Calculated properties

PBE run on MnVAs2 [P-3m1, trigonal], keeping the MnVSb2 lattice finished: electronic density of states near the Fermi level (within about 0.2 eV) = 0.956 states/eV per atom, mean carrier speed at the Fermi energy = 2.452 10⁵ m/s, spin polarisation near the Fermi level = 51.86 %, largest atomic spin magnetic moment = 3.561 μ_B
AM05 run on LaIr3Ge2 [P6/mmm, hexagonal], uniaxial [1-100] strain of +3% finished: electronic density of states near the Fermi level (within about 0.2 eV) = 0.316 states/eV per atom, strain energy = 12.89 meV per atom, uniaxial stress (tension positive) = 7.683 GPa
PBE run on InAuAl2P4 [Pmm2], -0.8% uniaxial strain along [010] finished: electronic density of states near the Fermi level (within about 0.2 eV) = 0.325 states/eV per atom
PBEsol run on ZnGeNAs [P3m1], at 2.5 GPa finished: electronic density of states near the Fermi level (within about 0.2 eV) = 0.502 states/eV per atom
LDA run on Fe3Pt2Ni5 [C2/m, monoclinic], (001) in-plane biaxial strain of +1.5% finished: electronic density of states near the Fermi level (within about 0.2 eV) = 1.186 states/eV per atom, spin polarisation near the Fermi level = -67.05 %, largest atomic spin magnetic moment = 2.825 μ_B
LDA run on Fe4Co [R-3m, rhombohedral], (0001) in-plane biaxial strain of -3.6% (remark: doubtful) finished: electronic density of states near the Fermi level (within about 0.2 eV) = 1.494 states/eV per atom
r²SCAN run on VW2CN2 [Cm, monoclinic], (010) in-plane biaxial strain of -3% finished: electronic density of states near the Fermi level (within about 0.2 eV) = 0.298 states/eV per atom
PBEsol run on PtNiSi2 [Pmn21, orthorhombic], uniaxial [010] strain of -3% finished: electronic density of states near the Fermi level (within about 0.2 eV) = 0.295 states/eV per atom, strain energy = 8.462 meV per atom, uniaxial stress (tension positive) = -6.405 GPa
PBEsol+SOC run on AuSn2 [Fm-3m, cubic] finished: electronic density of states near the Fermi level (within about 0.2 eV) = 0.573 states/eV per atom
PBEsol run on hexagonal MnFeP [P-62m, hexagonal] finished: electronic density of states near the Fermi level (within about 0.2 eV) = 0.661 states/eV per atom, spin polarisation near the Fermi level = -45.79 %, largest atomic spin magnetic moment = 2.780 μ_B; vs observed: MnFeP (Pnma): ordered moment = 2.6 μB (for Mn)
PBE run on TaNbFe4In2 [R-3m, rhombohedral], (0001) in-plane biaxial strain of +2.4% (remark: doubtful) finished: electronic density of states near the Fermi level (within about 0.2 eV) = 0.217 states/eV per atom
r²SCAN run on rock-salt NdS finished: electronic density of states near the Fermi level (within about 0.2 eV) = 1.387 states/eV per atom, mean carrier speed at the Fermi energy = 1.942 10⁵ m/s, spin polarisation near the Fermi level = 78.37 %, polycrystalline shear modulus in the Voigt-Reuss-Hill approximation = 40.87 GPa, isotropic Young's modulus in the Voigt–Reuss–Hill (VRH) scheme = 109.4 GPa, C11 = 206.4 GPa
TPSS run on HgSrN [P42/mmc, tetragonal] finished: electronic density of states near the Fermi level (within about 0.2 eV) = 0.308 states/eV per atom
PBEsol run on PbHgAsBr [R3m, rhombohedral], keeping the CdHgAsBr lattice finished: electronic density of states near the Fermi level (within about 0.2 eV) = 0.313 states/eV per atom, mean carrier speed at the Fermi energy = 3.081 10⁵ m/s
PBE run on SnSi2CGe2 [Imm2], +1.2% biaxial strain in the (001) plane finished: electronic density of states near the Fermi level (within about 0.2 eV) = 0.225 states/eV per atom
r2SCAN+rVV10 run on SnTi2CGe2 [P3m1] finished: electronic density of states near the Fermi level (within about 0.2 eV) = 0.514 states/eV per atom